Calculated properties

Calculations on SiSn [P3m1] with WC yield a DOS within ~0.2 eV of EF of 0.176 states/eV per atom.

With PBE+U, we obtain for CoFeO4Zn [P4122] a net magnetic moment μ of 0.00 Bohr magnetons per atom.

Calculations on Cd4HgS5 [P63mc] with PBE+D3 (remark: doubtful: it includes the strain energy of another functional's geometry) yield an E_form of -0.60 eV per atom.

Calculations on ordered Ge0.375Si0.625 [Cm] (+1.5% biaxial strain in the (100) plane) with HSE06@PBE yield a calculated bandgap of 0.68 eV.

Calculations on CsCu2Cl3 [Cmcm] (-0.8% biaxial strain in the (001) plane) with r2SCAN (remark: doubtful) yield a hole effective mass (harmonic mean over directions) of 4.085 m0.

With PBE, we obtain for BN2Sc [P3m1] (remark: without LO-TO splitting) a highest-frequency Γ mode without LO–TO splitting of 1062 cm^-1.

Calculations on Pb3Se2SnTe2 [C2/m] with PBEsol yield a volume of 30.1 Å^3/atom.

Calculations on MoNbS6V2 [R3] (+1.5% biaxial strain in the (0001) plane) with PBE yield a net magnetic moment μ of 0.10 Bohr magnetons per atom.

With PET-OMat-S (machine-learned potential), we obtain for HfO8TiZr2 [I-42m] (+1.5% uniaxial strain along [001]) a strain energy per atom of 1.927 meV atom⁻¹ and a uniaxial stress σ (positive in tension) of 3.539 GPa.

With MACE-MPA-0 (machine-learned potential), we obtain for cubic antiperovskite Ca3NSb a volume of 23.1 Å^3/atom. As measured, it has a volume of 22.87 Å³/atom (diffraction).

Calculations on NbSe2 [R3m] (at 8 GPa) with r2SCAN yield a DOS within ~0.2 eV of EF of 0.759 states/eV per atom and an avg. Fermi velocity vF of 2.929 10⁵ m/s.

Calculations on GaIn2Sb3 [Imm2] with r2SCAN yield a first-shell In bond distance (max.) of 2.837 angstrom.

Calculations on BaBiFeO6Sr [F-43m] with PBEsol (remark: not the ground state; doubtful) yield a DOS within ~0.2 eV of EF of 0.170 states/eV per atom and a spin polarization P close to the Fermi level of -79.52 %.

Calculations on NbP [I41md] (+3% uniaxial strain along [001]) with PET-MAD-S 1.6 (machine-learned potential) (remark: without LO-TO splitting) yield a highest-frequency Γ mode without LO–TO splitting of 355 cm^-1. Experimentally, unstrained NbP (non-centrosymmetric body-centred tetragonal (NbAs type), I41md) has a highest zone-centre phonon of 389.2 cm⁻¹ (single crystal, 300 K, polarized micro-Raman).

Calculations on AlNbO4 [Pnc2] (-2.25% biaxial strain in the (100) plane) with AM05 yield a calculated bandgap of 2.97 eV.

Calculations on ordered Sn0.5Ge0.5O2 [Pmn21] (-2.4% biaxial strain in the (001) plane) with PBE yield an average in-plane stress (σxx + σyy)/2 (tensile > 0) of -7.026 GPa.

With MACE-MPA-0 (machine-learned potential), we obtain for HfO8TaZr2 [C222] a volume of 14.1 Å^3/atom.

With WC, we obtain for CoCu [R-3m] a DOS within ~0.4 eV of EF of 0.984 states/eV per atom, a spin polarization P close to the Fermi level of -63.30 % and a largest atomic spin magnetic moment of 1.553 μB.

With MACE-MPA-0 (machine-learned potential), we obtain for LiRu2W [Fm-3m] a polycrystalline P-wave velocity of 5.563 km s⁻¹, a transverse acoustic velocity vT in polycrystalline form of 2.841 km s⁻¹ and a Debye temperature ΘD from the average sound velocity of 395.1 K.

Calculations on As3Ga2In [I-4m2] (+1.6% biaxial strain in the (001) plane) with CHGNet 0.3.0 (machine-learned potential) yield a volume of 25.9 Å^3/atom.

Calculations on 10H-CSi [P3m1] (+1.2% biaxial strain in the (0001) plane) with HSE06@PBE yield a calculated min. direct gap of 4.157 eV. In the lab, unstrained CSi (cubic, F-43m) shows a smallest direct gap of 6.0 eV (300 K).

Calculations on AgMn6Ni [P4/mmm] with r2SCAN (remark: doubtful) yield a DOS within ~0.2 eV of EF of 0.631 states/eV per atom, a spin polarization P close to the Fermi level of -16.39 % and a largest atomic spin magnetic moment of 3.368 μB.

With PBE, we obtain for a nanosheet of ordered SnS0.5Se0.5 (on the lattice of Ge2SSe) an electron affinity (EA) of 3.19 eV.

With PBE, we obtain for NiSi4Ti3 [Pmm2] (at 16 GPa) a volume of 12.5 Å^3/atom.

With PBEsol, we obtain for a nanosheet of ordered WS1.5Se0.5 a calculated bandgap of 1.84 eV.

With HSE06@PBE, we obtain for Ga2InP3 [Imm2] (+2% biaxial strain in the (001) plane, other dimensions held) a calculated min. direct gap of 1.799 eV.

With revPBE, we obtain for Ag2CuSn [Pmn21] (+6.75% shear strain between [001] and [100]) a DOS within ~0.2 eV of EF of 0.262 states/eV per atom.

Calculations on Ge2O8SiSn [Immm] (+3% uniaxial strain along [001]) with rigid-ion Morse (force field) yield a volume of 10.0 Å^3/atom.

Calculations on ThMn12-type Fe11GdTi [Imm2] with PBE+U yield a lattice constant a of 4.711 angstrom, a lattice parameter b of 8.488 angstrom and a c-axis length of 8.518 angstrom.

Calculations on CSnTi2 MAX phase [P63/mmc] (+1.6% biaxial strain in the (0001) plane, other dimensions held) with PBEsol yield a calculated bandgap of 0.00 eV.

With PBEsol, we obtain for fluorite-type H2Lu [Fm-3m] (remark: without LO-TO splitting) a highest-frequency Γ mode without LO–TO splitting of 1200 cm^-1. In experiments on it, the highest zone-centre phonon is 1200 cm⁻¹ (powder, Raman spectroscopy).

With PBE+D3(BJ), we obtain for WMo2S6 [Cm] (-1.5% uniaxial strain along [010]) a first-shell W bond distance (max.) of 2.404 angstrom and a ⟨ε⊥⟩ of 0.318 %.